compound  symmetry  case  experiment  theory  remark  calculated VBM–CBM gap [eV]
GaGeH3CO3  R-3  -  -  hybrid DFT (HSE06)  -  5.5
Ti30WMo6N39  P3  -  -  DFT (r2SCAN)  -  0.0
GdO2  C2/m  -  -  hybrid DFT (HSE06)  -  5.5
Sr2GaNbO6  I4/m  start: r²SCAN  band gap 3.8 eV (powder, diffuse reflectance)  GW (G₀W₀@r2SCAN)  -  5.5
TiSi2N4  P-3m1  -  -  DFT (r2SCAN)  -  0.9
ordered Ga0.5Al0.5As  Pmc2_1  -  -  DFT (r2SCAN)  -  1.4
Rh2Pt4Si3  I4/mmm  -  -  DFT (r2SCAN)  -  0.0
BaLaScRuSiO3  P4/nmm  -  -  DFT (r2SCAN)  -  0.0
TlIn7Ga16N24  Pm  -  -  hybrid DFT (HSE06)  -  2.1
Ba3HgSnSe2S2F4  C222_1  -  -  hybrid DFT (HSE06)  -  2.5
ZnSc3GaAl2O10  P2_1/c  -  -  hybrid DFT (HSE06)  -  4.8
Ba12Mn23BeP24  I222  -  -  HSEsol  -  0.8
Mg13Cd7Zn14SiSe35  P1  -  -  HSEsol  -  1.2
SmPt4B  P6/mmm  -  -  DFT (r2SCAN)  4f levels left out  0.0
ZrTiO4  P2/c  -  ZrTiO4 (alloy, Pbcn): band gap 3.65 eV (diffuse reflectance at room temperature)  hybrid DFT (HSE06)  -  4.8
BaLu2Hf4S12  P-3  -  -  r2SCAN+rVV10  -  2.0
LiAl2O2N  Cmc21  -  -  an optimally tuned hybrid  -  7.0
Cu16CdBe7SnSi7Te32  P-42m  -  -  HSEsol  -  0.8
Cs4In3AlSi2P8  P222  -  -  hybrid DFT (HSE06)  -  2.3
Sr12PbBi5PtSc5O36  P1  -  -  r2SCANh  -  1.9
Na18MnV5Cl36  P-1  -  -  hybrid DFT (HSE06)  -  1.9
K2SnMo2O8  P1  -  -  hybrid DFT (HSE06)  -  4.2
LiCa4B3N6  Im-3m  -  -  DD-r2SCANH  -  4.3
Nb2O5  Pnma  -  Nb2O5 (phase not stated): band gap 3.4 eV (n-type)  hybrid DFT (HSE06)  -  4.3